Benchmark for (C2H10N2)(C4H2O4) (P-1)

Volume. Calculations give 7.919 Å³/atom with PBEsol+D3(BJ), 7.89 Å³/atom with r²SCAN+rVV10, 7.859 Å³/atom with r²SCAN+D3(BJ), 8.073 Å³/atom with HSE06+D3 and 8.05 Å³/atom with rVV10. Measurements give 8.17 Å³/atom (120 K, diffraction).